Compound & Symmetry & Case & Theory & Remark & Result & experiment \\
\hline
Nb2CN & P4/mmm, No. 123 & - & AM05 & - & density of states within about 0.2 eV of the Fermi level 0.442 states/eV per atom; mean Fermi velocity 7.817 10⁵ m/s & - \\
GeSi5 & P3m1, No. 156 & - & PBEsol & - & calculated band gap 0.42 eV & - \\
WZ indium arsenide & - & - & PET-MAD-S 1.6 (machine-learned potential) & - & lowest optical phonon at the zone centre (negative if imaginary) 49.06 cm⁻¹ & - \\
NbVC & P3m1, No. 156 & - & PBE & - & density of states within about 0.2 eV of the Fermi level 0.573 states/eV per atom & - \\
Zn6S2Se3Te & P3m1, No. 156 & - & PBEsol & - & energy of formation -0.64 eV/atom & - \\
TaNb3S8 & P2/m & +1.5% biaxial strain in the (001) plane, other dimensions held & PBEsol & - & calculated band gap 0.00 eV & - \\
Nb3WS4Se4 & - & sheet, +1% uniaxial strain in its plane, at right angles to a shortest lattice vector & LDA & - & density of states within about 0.2 eV of the Fermi level 0.623 states/eV per atom; energy relative to the unstrained cell 0.834 meV/atom; uniaxial stress, positive in tension 1.020 N/m & - \\
MgZnSe2 & P-4m2, No. 115 & - & PBE & - & volume 25.2 Å³/atom & - \\
InGaN2 & P3m1, No. 156 & - & LDA & - & lattice constant a 3.324 Å; lattice constant c 5.460 Å; density 6.755 g/cm³; mean distance to the nearest neighbour 1.977 Å & - \\
cubic cesium tin iodide & - & -2.4% (111) biaxial strain & PBEsol & - & lattice constant a 6.123 Å; density 4.583 g/cm³; mean distance to the nearest neighbour 3.299 Å; shortest distance from Cs to its first shell of neighbours 4.250 Å; longest distance from Cs to its first shell of neighbours 4.408 Å; strain normal to the (111) plane 3.002 % & unstrained CsSnI3 (α, cubic perovskite, Pm-3m): a = 6.219 Å (high-temperature phase, stable above 426 K) \\
LiSrTiH6 & F-43m, No. 216 & - & PET-OMat-S (machine-learned potential) & - & volume 12.6 Å³/atom & - \\
AgSbOTe & P3m1 & at 4 GPa & PBE+D3(BJ) & - & change in volume -7.166 % & - \\
WFe2 Laves phase & - & - & EAM (force field) & - & volume 12.8 Å³/atom & - \\
AlB2As3 & P3m1, No. 156 & - & rVV10 & - & density 4.226 g/cm³; mean distance to the nearest neighbour 2.214 Å; lattice constant a 3.409 Å; lattice constant c 21.34 Å; mean distance from the As site to its first shell of neighbours 2.287 Å & - \\
AlTaO4 (aluminum tantalate) & P-4m2, No. 115 & - & WC & - & calculated smallest direct gap 2.903 eV & - \\
Pb6Sn2Se3Te5 & Amm2, No. 38 & - & PBEsol & - & lattice constant a 4.442 Å; lattice constant b 8.882 Å; lattice constant c 25.10 Å; density 7.900 g/cm³; mean distance to the nearest neighbour 3.076 Å; shortest distance from Se to its first shell of neighbours 2.992 Å & - \\
LiAsSe2 & P4/mmm, No. 123 & - & PBE & - & calculated band gap 0.00 eV & LiAsSe2 (Cc): band gap 1.11 eV (powder) \\
Pb5S3Se2 & R-3m, No. 166 & +3% (0001) biaxial strain & PBEsol & - & volume 27.3 Å³/atom & - \\
BaZrAl8 & C2/m & - & r2SCAN & - & lattice constant a 11.88 Å; lattice constant b 4.583 Å; lattice constant c 8.118 Å; density 3.562 g/cm³; mean distance to the nearest neighbour 2.707 Å; β of the conventional cell 110.4 ° & - \\
WPb2 & P6222 & - & AM05 & - & density of states within about 0.2 eV of the Fermi level 0.705 states/eV per atom & - \\
BaPbSn2O6 & P4/mmm, No. 123 & - & MACE-MPA-0 (machine-learned potential) & - & lowest optical phonon at the zone centre (negative if imaginary) -95.11 cm⁻¹ & - \\
CdBe3S3Se & P3m1 & - & PBEsol & - & elastic constant C13 42.77 GPa; elastic constant C33 190.5 GPa; elastic constant C44 32.33 GPa; Poisson's ratio (Hill average) 0.280; longitudinal speed of sound in a polycrystal 5.900 km/s; transverse speed of sound in a polycrystal 3.264 km/s & - \\
Ag3Co3Sn2 & P4mm, No. 99 & - & AM05 & - & net moment 0.46 μB/atom & - \\
CrMoCN & R3m, No. 160 & - & PBE & doubtful & largest spin moment on one atom 1.325 μB & - \\
Ga3AlP4 & Pmm2, No. 25 & under +2.25% shear between [100] and [010] & PBE0@PBE & - & calculated band gap 2.77 eV & - \\
WSSe & P-6m2, No. 187 & - & GW (G0W0@PBE) & doubtful & calculated smallest direct gap 1.442 eV & WSSe (alloy, P63/mmc): optical gap 1.77 eV (1 layer, micro-photoluminescence peak) \\
Pb5Ge2Si5 & P3m1, No. 156 & - & PET-OMat-S (machine-learned potential) & - & volume 27.8 Å³/atom & - \\
Al3B5N8 & Cm & +1% uniaxial strain along [100] & PET-OMat-S (machine-learned potential) & - & energy relative to the unstrained cell 1.098 meV/atom; uniaxial stress, positive in tension 4.719 GPa & - \\
manganese aluminum boride MAB phase & Cmmm, No. 65 & - & r2SCAN & - & net moment 0.78 μB/atom & - \\
Ga3AlO6 & Cm, No. 8 & external pressure of 6 GPa & PBEsol & - & longest distance from Ga to its first shell of neighbours 2.041 Å; change in volume -3.205 % & - \\
Nb2CO2 & - & two-dimensional (2D) nanosheet & PBE & - & work function 5.91 eV & - \\
VN (vanadium nitride) & P6_3/mmc, No. 194 & - & PBEsol & - & volume 8.4 Å³/atom & VN (Fm-3m): volume 8.79 Å³/atom (diffraction) \\